First-principles data

Crystal  Space group  Case  experiment  Method  Volume [Å³ per atom]
Bi2VNiO8  Imm2  -  -  PBE+U  12.6
Pd5Fe3  Pmm2  -  -  MACE-MPA-0 (machine-learned potential)  14.4
Co4CdMgO8  F-43m  (110) in-plane biaxial strain of -1.5%  -  CHGNet 0.3.0 (machine-learned potential)  10.3
SrZrO3  R3m  -  SrZrO3 (Pnma): volume 13.79 Å³/atom (diffraction)  PBE  14.5